Calculated properties

When GeMgO3 ilmenite is calculated with r2SCAN, the CBM effective mass is 0.36 m_e.
We ran PET-OMAD-S (machine-learned potential) on alpha-Mg3Sb2 (pressurized to 3 GPa) and found that its volume per atom is 24 A^3/atom. In the lab, Mg3Sb2 (P-3m1) at ambient pressure shows a volume of 26.18 Å³/atom (diffraction).